Formula	Space group	System	Functional	Remark	Result	measured
MnCo2Ni	P4/mmm	-	MACE-MPA-0 (machine-learned potential)	-	elastic stiffness coefficient c44 129.2 GPa; Hill-averaged Poisson ratio 0.269; polycrystalline longitudinal sound velocity 5.915 km s⁻¹; polycrystalline shear wave velocity 3.325 km s⁻¹; Debye temperature derived from elastic moduli 489.9 K	-
HfSiO4	Cmmm	sheared by +4.5% between the [010] and [100] axes	DFT-PBE	-	hole effective mass (harmonic mean over directions) 1.963 mₑ; strain energy per atom 4.681 meV per atom; shear stress τ 3.222 GPa	-
SnSSe	-	2D slab	HSE06@PBE	-	computed minimum direct energy gap 1.817 eV	-
YTe	P6_3/mmc	-	DFT-PBE	-	V/N 30 Å3/atom	YTe (Fm-3m): volume 28.30 Å³/atom (diffraction)
InS	-	2D slab	DFT-PBE	-	electron band mass 0.24 mₑ	-
Li2Sn2O5	Ccc2	+1% uniaxial strain along [010]	PBE+D3(BJ)	-	electron band mass 0.43 mₑ	-
PtVGeSi	Pm	-	PET-OMat-S (machine-learned potential)	-	V/N 15 Å3/atom	-
SnGeN2	Ima2	biaxially strained by -3% in the (010) plane	DFT-PBE	-	computed minimum direct energy gap 1.323 eV	-
Cd5S4Se	R3m	-	mBJ	-	electron band mass 0.23 mₑ	-
BaCaHf2O6	P4/mmm	-	SevenNet-0 (machine-learned potential)	-	bulk modulus 164 GPa	-
La2YLuO6	Pm	-1.5% axial strain in the [100] direction	DFT-PBE	-	strain energy per atom 1.198 meV per atom; uniaxial tensile stress (negative in compression) -1.565 GPa	-
Zr3SSe5	-	2D slab	DFT (LDA)	-	computed energy gap 0.4 eV	-
RuB4	Pnnm	+1.2% uniaxial strain along [100]	DFT-PBEsol	-	electronic density of states near the Fermi level (within about 0.2 eV) 0.261 states/eV per atom	-
LiInO2	I4_1/amd	-	PET-MAD-S 1.6 (machine-learned potential)	without LO-TO splitting	maximum zone-center phonon frequency (no LO-TO splitting) 567 cm^-1	-
IrO2	P4_2/mnm	-	DFT-PBEsol	-	V/N 11 Å3/atom	volume 10.68 Å³/atom (diffraction)
PtCo3Sn2Si2	Pm	fixed PtCo3Ge2Si2 cell	DFT-r2SCAN	-	mean distance to the closest neighbouring atom 2.280 Å; ⟨dNN⟩ (Sn site, 8-fold coordination) 2.504 Å	-
Bi3Se4	-	2D slab	DFT-PBEsol	-	electronic density of states near the Fermi level (within about 0.2 eV) 0.338 states/eV per atom	-
TaSiC2	Pm	-	MACE-MPA-0 (machine-learned potential)	-	lowest ω_opt(Γ) (< 0 if imaginary) 47.80 cm^-1	-
TiGeN2O	Cc	sheared by +2.25% between the [001] and [100] axes	DFT-r2SCAN	-	mean distance to the closest neighbouring atom 1.802 Å; shortest bond length from O to its first coordination sphere 1.766 Å; distance from O to its farthest first-shell neighbor 1.809 Å	-
GeSi3O8	C2/m	biaxially strained by -1% in the (100) plane	rigid-ion Morse (force field)	-	strain energy per atom 3.266 meV per atom; mean biaxial stress (tension positive) -6.151 GPa	-
Pb2SnTiO6	P4/mmm	-	r2SCANh	-	computed minimum direct energy gap 2.904 eV	-
Mg4Zn3O7	R-3m	ordering with R-3m symmetry, 43% of pairs unlike	rSCAN	-	computed minimum direct energy gap 3.278 eV	-
TiCo2Al	P4/mmm	-	DFT-PBEsol	-	magnetic moment 0.2 Bohr magnetons per atom	TiCo2Al (L2_1, Fm-3m): saturation moment per atom 0.175 μB
Sr2TiGeO6	Fm-3m	-	DFT-PBEsol	without LO-TO splitting	maximum zone-center phonon frequency (no LO-TO splitting) 810 cm^-1	-
Sc2Fe4Al3B3	Cmcm	-	DFT-PBE	-	max. atomic spin moment ms 0.530 μB	-
Pd2PBr	P-6m2	-	DFT-PBE	-	computed energy gap 0.0 eV	-
fluorite-type PtSn2	Fm-3m	-	PBE+SOC	-	electronic density of states near the Fermi level (within about 0.2 eV) 0.382 states/eV per atom; ⟨vF⟩ 8.213 10⁵ m/s	-
KBi4O6I	P6/mmm	-	DFT-PBEsol	-	V/N 25 Å3/atom	-
SC16 GaAs	Pa-3	at p = 1.5 GPa	DFT-r2SCAN	-	unit-cell parameter a 6.913 Å; D_calc 5.817 g/cm3; mean distance to the closest neighbouring atom 2.408 Å; shortest bond length from As to its first coordination sphere 2.408 Å; distance from As to its farthest first-shell neighbor 2.492 Å; volumetric strain -2.132 %	GaAs (phase not stated) at ambient pressure: density 5.34 g/cm³ (single crystal, 4 K)
CoNi2Cu2	R3m	+1.5% biaxial strain in the (0001) plane	DFT-r2SCAN	-	magnetic moment 0.6 Bohr magnetons per atom	-
Ge3Si	P-4m2	(100) biaxial strain, ε∥ = -3%, ε⊥ = 0	DFT-PBEsol	without LO-TO splitting	maximum zone-center phonon frequency (no LO-TO splitting) 423 cm^-1	-
WMoO6	P4mm	-	DFT-r2SCAN	without LO-TO splitting	maximum zone-center phonon frequency (no LO-TO splitting) 1029 cm^-1	-